First-principles data

* PdFeOTe in P4/nmm, (100) surface, 5.8 Å film: r2SCAN meta-GGA calculated band gap 0.00 eV
* HfSe2 in Pca21: HSE06 hybrid DFT formation energy -1.34 eV per atom
* 3R-AgAlO₂, substitutional Se on the O site, 1 in 26: HSE06 hybrid DFT calculated widest gap near the Fermi level 2.568 eV, calculated gap between filled and empty levels 2.568 eV [measured: undoped AgAlO2 (R-3m): optical gap 3.6 eV (powder, diffuse reflectance)]
* Pt₃Sn₂SeS₉ in Cm, monoclinic, two-dimensional structure, 1 layer: HSE06+D3(BJ) (remark: doubtful) ionization potential 6.39 eV
* Na2GeHfSe4 in P2/m: r2SCAN meta-GGA lattice constant a 6.958 Å, lattice constant b 3.939 Å, lattice constant c 7.152 Å
* Cs2CuAuCl2Br4 in I4/mmm, (100) surface, 3.7 Å film: HSE06 hybrid DFT calculated band gap 1.54 eV
* CuSbF₆ in P3̄1c, trigonal, substitutional Cd on the Cu site, 1 in 6: DFT-LDA density of states within about 0.4 eV of the Fermi level 0.169 states/eV per atom
* MgCoZn11 in P-1, In substituting for Zn (next to 1 Co, 2 Mg and 9 Zn), 1 in 22: r2SCAN meta-GGA lattice constant a 5.079 Å, lattice constant b 6.564 Å, lattice constant c 6.816 Å, mean distance from the doped site to its 12 nearest neighbours 2.858 Å, change in volume per atom 2.879 %